Task: estimate the DFT (PBEsol) result for rhombohedral NaScS2 [R3m].
Answer: hole conductivity effective mass (directional harmonic mean) 0.490 mₑ, Voigt–Reuss–Hill shear modulus 29.26 GPa, Young's modulus (Voigt–Reuss–Hill average) 74.59 GPa, elastic stiffness c11 116.5 GPa and elastic stiffness c12 34.28 GPa

Task: estimate the DFT (PBEsol) result for NbMoGe4 [C2/m].
Answer: V/N 15 Å3/atom

Task: estimate the PET-MAD-S 1.6 (machine-learned potential) result for orthorhombic Rb2Pt3Te4 [Fmmm].
Answer: bulk elastic modulus 17 GPa

Q: What does HISS give for rhombohedral Y2ZnPt3 [R-3m]?
A: The DOS within ~0.2 eV of EF is 0.349 states/eV per atom.

Q: What does rev-vdW-DF2 give for tetragonal Ba2SrCa7Zn2 [I4mm] (remark: doubtful: it includes the strain energy of another functional's geometry)?
A: The E_form is -0.1 eV per atom.

Task: estimate the PET-OMat-S (machine-learned potential) result for D019 MoRh3.
Answer: lowest q = 0 optical phonon frequency ν_opt (minus sign if imaginary) 106.7 cm-1

Task: estimate the SevenNet-0 (machine-learned potential) result for tetragonal Zr2TiCu [P4/mmm] (+3% biaxial strain in the (100) plane).
Answer: ΔE vs. the undeformed cell 7.917 meV per atom and avg. in-plane stress (+ = tension) 2.356 GPa

Q: What does HISS give for tetragonal Lu2ZrIn [P4/mmm]?
A: The lowest q = 0 optical phonon frequency ν_opt (minus sign if imaginary) is 85.22 cm-1.

Task: estimate the r2SCAN+rVV10 result for Cs2KRbSe2 [P-4m2].
Answer: conduction-band effective mass 0.34 mₑ

Q: What does hybrid DFT (HSE06) give for tetragonal AgCd2InS4 [I-42m]?
A: The lowest q = 0 optical phonon frequency ν_opt (minus sign if imaginary) is 47.42 cm-1.

Task: estimate the hybrid DFT (HSE06) result for MgBiO3 [R-3] (+1% biaxial strain in the (10-10) plane).
Answer: unit cell dimension c 15.11 Å, mass per unit volume 6.923 g/cm3, mean nearest-neighbour distance 2.079 Å, shortest bond length from Bi to its first coordination sphere 2.110 Å, distance from bismuth to the furthest atom in its first coordination sphere 2.357 Å and strain component in the direction normal to (10-10) -0.691 %

Task: estimate the DFT (r2SCAN) result for Heusler ScCu2In.
Answer: V/N 16 Å3/atom
Experimentally, it has a volume of 16.09 Å³/atom (diffraction).